Computed values

Calculations on B₃As₂Sb (I4̄m2, #119) (biaxially strained by +1% in the (001) plane) with DFT (r2SCAN) yield a volume of 15.4 A^3/atom.
With HSE06+BSE, we obtain for Cs₂ThBr₆ (P3̄m1, #164) (remark: doubtful) an E_b (lowest direct exciton) of 1.569 eV, an optical gap (lowest bright exciton) of 4.051 eV and an index of refraction n at a wavelength of 589 nm accounting for electron-hole attraction of 1.951.
Calculations on CN₆O (Pnma, #62) (at 4 GPa) with r²SCAN+D3(BJ) yield a calculated band gap of 3.75 eV.
Calculations on V₅Ga (Cmmm, #65) with hybrid DFT (HSE06) yield a formation enthalpy of -0.20 eV per atom.
With PET-OMat-S (machine-learned potential), we obtain for ordered Ge₀.₇₅Si₀.₂₅ (P4̄m2, #115) (at 6 GPa) a volume of 21.1 A^3/atom.
With r²SCAN+D3(BJ), we obtain for K2Li2SeTe (P4mm) (+1.2% uniaxial strain along [110]) a total (electronic + ionic) dielectric constant of 7.9.
With DFT (r2SCAN), we obtain for CsKAuCl (R3m, #160) a total (electronic + ionic) dielectric constant of 5.8.
With hybrid DFT (HSE06), we obtain for LiIrAs₂O₆ (R3, #146) (remark: doubtful: it relaxed to a cell whose proportions differ from the given one's by over 8%) a Debye temperature derived from elastic moduli of 280.8 K.
With SG4, we obtain for Sr₃TiAl₂O₉ (P3̄m1, #164) (biaxially strained by +1% in the (0001) plane) an electronic density of states near the Fermi level (within about 0.4 eV) of 0.564 states/eV per atom, an energy relative to the unstrained structure of 2.165 meV/atom and an average in-plane normal stress (+ tensile, − compressive) of 3.255 GPa.
With MACE-MPA-0 (machine-learned potential), we obtain for K₂TlAsCl₆ (R3, #146) (biaxially strained by +1.6% in the (112̄0) plane) an energy relative to the unstrained structure of 0.855 meV/atom and an average in-plane normal stress (+ tensile, − compressive) of 0.250 GPa.
With hybrid DFT (HSE06), we obtain for Ag₂CdSnSe₂S₂ (Pm, #6) (remark: doubtful: the gap is so narrow that the bands may be inverted) an electron effective mass of 0.11 m0.
With MS0, we obtain for SrH₂PbO₂BrCl (Cm, #8) (uniaxial strain ε = +3% along [100]) an energy relative to the unstrained structure of 1.236 meV/atom and a uniaxial stress (tension positive) of 0.839 GPa.
With hybrid DFT (HSE06), we obtain for cubic Mn₂FeGa a net magnetization of 2.87 μB per atom. In experiments on Mn2FeGa (tetragonal Heusler (D0_22-type), I4/mmm), the saturation moment per atom is 0.1775 μB (5 K, magnetometry).
Calculations on Mg5Au (P4/mmm) (on the lattice of Mg5Ni) with DFT (PBEsol) yield an electronic density of states near the Fermi level (within about 0.2 eV) of 0.378 states/eV per atom, a free-carrier plasma energy averaged over all directions of 7.603 eV, a basal-plane Drude plasma energy ħω_p of 7.714 eV, a Drude plasma frequency for light polarized along c of 7.377 eV, a bulk resistivity × MFP, directional mean of 9.572 10⁻¹⁶ Ω m² and an in-plane ρλ product of 9.223 10⁻¹⁶ Ω m².
Calculations on Ga₃BN₂P₂ (P4̄m2, #115) with RPA@r²SCAN yield a formation enthalpy of -0.39 eV per atom.
Calculations on Ti₂CuAl (Amm2, #38) with hybrid DFT (HSE06) (remark: without LO-TO splitting) yield a top zone-centre optical mode of 375 cm⁻¹.
Calculations on InGa2AlO6 (R-3) (+1.5% biaxial strain in the (0001) plane) with r²SCAN+D3(BJ)-ATM yield an energy relative to the unstrained structure of 7.428 meV/atom and an average in-plane normal stress (+ tensile, − compressive) of 7.457 GPa.
Calculations on Mg₂HgP₂ (P3m1, #156) with DFT (r2SCAN) yield a density of 5.181 g/cm3, a mean NN distance of 2.628 Å, a length of lattice vector a of 4.143 Å, a cell parameter along the c axis of 6.708 Å and a mean distance between the mercury site and the 7 closest atoms of 2.780 Å.
Calculations on ordered Cd₀.₅Hg₀.₅Se (I4̄2d, #122) with vdW-DF3-opt2 yield a volume of 29.5 A^3/atom.
With B3LYP+SOC, we obtain for ordered Cs₀.₅Rb₀.₅BrF (I4mm, #107) (at 1 GPa) a calculated band gap of 3.83 eV.
With DFT (r2SCAN), we obtain for Ga₃Al₂Bi₃Sb₂ (C2, #5) (biaxially strained by +0.8% in the (001) plane) a calculated band gap of 0.00 eV.
With rVV10, we obtain for ordered ZnTe₀.₅S₀.₅ (P1, #1) a volume of 25.3 A^3/atom.
Calculations on SrMg₅Sb₄ (P3̄m1, #164) with PET-OMat-S+D3(BJ) (machine-learned potential) yield a bulk modulus K of 45 GPa.
Calculations on CsTlO₂ (R3̄m, #166) (biaxially strained by -1.5% in the (0001) plane) with DFT (LDA) (remark: without LO-TO splitting) yield a top zone-centre optical mode of 428 cm⁻¹.
With PBEsol+DMFT, we obtain for NbO (Pm3̄m, #221) (uniaxial strain ε = +0.5% along [111]) a long-time d-shell moment in the paramagnet (maximum over sites) of 0.118 μ_B, a maximum instantaneous local moment of a d shell of 1.582 μ_B and a quasiparticle mass enhancement 1/Z of 1.132.
With optB88-vdW, we obtain for Cs₂SnHgBr₆ (R3̄, #148) (remark: doubtful: it includes the strain energy of another functional's geometry) a formation enthalpy of -1.42 eV per atom.
Calculations on SrPbSO₆ (P312, #149) with hybrid DFT (HSE06) yield a calculated min. direct gap of 3.143 eV.
With hybrid DFT (HSE06), we obtain for Ga₂C (P6₃/mmc, #194) a formation enthalpy of 0.45 eV per atom.
Calculations on Cd₂Hg₄STe₅ (P3m1, #156) (+1.5% [11̄00] uniaxial strain, lateral dimensions fixed) with Stillinger-Weber (force field) yield a wavenumber of the lowest-lying optical phonon at the Brillouin zone centre (negative if imaginary) of 20.59 cm⁻¹.
Calculations on MgZn2Se3 (P63mc) with DFT (r2SCAN) (remark: without LO-TO splitting) yield a top zone-centre optical mode of 337 cm⁻¹.
Calculations on MgCdGe₂Bi₃As (P1, #1) with DFT (r2SCAN) yield an electronic density of states near the Fermi level (within about 0.4 eV) of 0.079 states/eV per atom.
With r²SCAN+SOC, we obtain for SrYAgSe3 (Cmcm) a formation enthalpy of -1.75 eV per atom.